Calculated properties

Calculations on Zn₂IrSr (Cmcm) (nonmagnetic calculation) with DFT-r2SCAN yield a ΔE_f of -0.35 eV atom⁻¹. Calculations on MnAgCl₃ (R3c) with r2SCAN+rVV10 yield a ΔE_f of -1.25 eV atom⁻¹. Calculations on Te2SO7 (Pmn21) with DFT-r2SCAN yield a ΔE_f of -1.21 eV atom⁻¹. Calculations on Zr3Zn (Pm-3m) with DFT (LDA) yield a ΔE_f of -0.16 eV atom⁻¹. With DFT-r2SCAN, we obtain for Fe6PtGa (Fm-3m) a ΔE_f of -0.11 eV atom⁻¹. Calculations on BaPtGe (P213) with DFT-PBE yield a ΔE_f of -0.91 eV atom⁻¹. With DFT-r2SCAN, we obtain for CoHf₆Sb₂ (P-62m) a ΔE_f of -0.51 eV atom⁻¹. Calculations on InAuSiSe₄ (C2/c) with r2SCAN+rVV10 yield a ΔE_f of -0.41 eV atom⁻¹. Calculations on Co₂OHF₃ (P-3m1) with r2SCAN+rVV10 yield a ΔE_f of -1.86 eV atom⁻¹. Calculations on SnHgSrS₄ (Ama2) with r2SCAN+rVV10 yield a ΔE_f of -1.01 eV atom⁻¹. Calculations on YTlSe₂ (R-3m) with HSEsol yield a ΔE_f of -1.56 eV atom⁻¹. When YIr (Pm-3m) is measured, the formation enthalpy is -132 kJ/mol, or -0.683 eV/atom (powder, direct synthesis calorimetry at 1473 K). Calculations on B2 YIr (Pm-3m) with DFT-PBE yield a ΔE_f of -0.79 eV atom⁻¹. With DFT-PBE, we obtain for CrRbTe₃ (P6₃/mmc) a ΔE_f of -0.39 eV atom⁻¹. With DFT-PBE, we obtain for CrVP (P4/nmm) (nonmagnetic calculation) a ΔE_f of -0.62 eV atom⁻¹. Calculations on Zr5Sb3 (P63/mcm) with DFT-r2SCAN yield a ΔE_f of -0.77 eV atom⁻¹. Calculations on TlLiS₂ (R-3m) with r2SCANh yield a ΔE_f of -0.68 eV atom⁻¹.